{"formula": "α-cristobalite GeO2", "sg": "P41212", "case": "(001) surface, 11.0 Å film", "xc": "PW91", "E_vac − E_VBM [eV]": 8.14}
{"formula": "trigonal tellurium", "case": "(0001) facet, 6.0 Å film", "xc": "r2SCAN+rVV10", "E_vac − E_VBM [eV]": 5.51, "observed": "Te (P3121): ionisation energy 4.9 eV (photoemission threshold)"}
{"formula": "orthorhombic Pb3S2Se", "sg": "Immm", "case": "(010) facet, 6.0 Å film", "xc": "r2SCAN+rVV10", "E_vac − E_VBM [eV]": 4.59}
{"formula": "cubic hafnium ditelluride", "sg": "Fd-3m", "case": "(001) facet, 5.6 Å film", "xc": "r2SCAN", "E_vac − E_VBM [eV]": 5.30}
{"formula": "SrZnPF", "case": "(100) surface slab, about 8 Å thick, with Cd for the outermost Zn", "xc": "HSE06@PBE", "E_vac − E_VBM [eV]": 4.00}
{"formula": "zinc oxide", "case": "(10-10) facet, 5.6 Å film", "xc": "PBE+D3(BJ)", "E_vac − E_VBM [eV]": 5.89, "observed": "ionisation energy 8 eV ((10-10) face)"}
{"formula": "ilmenite-type zinc metagermanate", "sg": "R-3", "case": "(11-20) facet, 10.0 Å film", "xc": "PBEsol", "remark": "doubtful: the cells may differ in a second way, such as a distortion that only some of them made, so their differences needn't come from the stated change", "E_vac − E_VBM [eV]": 7.33}
{"formula": "monoclinic Ge2BiSbTe5", "sg": "Cm", "case": "(010) facet, 6.1 Å film", "xc": "r2SCAN", "E_vac − E_VBM [eV]": 4.71}
{"formula": "hexagonal NaSnN", "sg": "P63mc", "case": "(11-20) facet, 8.3 Å film", "xc": "HSE06@PBE", "E_vac − E_VBM [eV]": 3.94}
{"formula": "rhombohedral ordered InP0.5As0.5", "sg": "R3m", "case": "(11-20) facet, 6.4 Å film", "xc": "PBE", "E_vac − E_VBM [eV]": 5.06}
{"formula": "tetragonal Rb3BrI2", "sg": "P4/mmm", "case": "(110) facet, 12.1 Å film", "xc": "PBEsol", "E_vac − E_VBM [eV]": 5.09}
{"formula": "Cu2S", "case": "(001) film, about 8 Å thick, with Au for the outermost Cu", "xc": "HSE06", "E_vac − E_VBM [eV]": 5.12}
{"formula": "barite-type barium selenate", "case": "(100) facet, 9.2 Å film", "xc": "PBE", "E_vac − E_VBM [eV]": 5.76}
{"formula": "rhombohedral ordered Rb0.5K0.5Cl", "sg": "R-3m", "case": "(11-20) facet, 11.3 Å film", "xc": "PBEsol", "E_vac − E_VBM [eV]": 5.71}
{"formula": "orthorhombic GeSi5", "sg": "Imm2", "case": "(100) facet, 7.8 Å film, hydrogen-capped", "xc": "LAK", "E_vac − E_VBM [eV]": 4.95}
{"formula": "monoclinic hafnia", "sg": "C2/m", "case": "(100) facet, 12.6 Å film", "xc": "PBE", "E_vac − E_VBM [eV]": 5.65}
{"formula": "HfZrO4", "sg": "I41/a", "case": "(110) surface, 5.4 Å film", "xc": "RPBE", "E_vac − E_VBM [eV]": 4.96}
{"formula": "carbon", "case": "substitutional P (P(C)) in a sheet, 1 in 32", "xc": "PBEsol", "E_vac − E_VBM [eV]": 4.41}
{"formula": "A-type lutetia", "case": "(0001) facet, 5.8 Å film", "xc": "PBEsol", "E_vac − E_VBM [eV]": 6.48}
{"formula": "orthorhombic K2Au2GeSe4", "sg": "Fddd", "case": "(010) facet, 14.0 Å film", "xc": "PBE", "E_vac − E_VBM [eV]": 5.16}
{"formula": "tetragonal Pb3SeTe2", "sg": "I4/mmm", "case": "(110) facet, 12.7 Å film", "xc": "AM05", "E_vac − E_VBM [eV]": 4.53}
{"formula": "monoclinic YIn2Cu3O6", "sg": "C2/m", "case": "(010) facet, 5.1 Å film", "xc": "PBE", "E_vac − E_VBM [eV]": 4.78}
{"formula": "rhombohedral ordered Mg0.5Cd0.5S", "sg": "R3m", "case": "(11-20) facet, 6.1 Å film", "xc": "HSE06@PBE", "E_vac − E_VBM [eV]": 6.76}
{"formula": "orthorhombic ordered InBr0.5I0.5", "sg": "Amm2", "case": "(110) facet, 9.8 Å film", "xc": "HSE06", "E_vac − E_VBM [eV]": 5.07}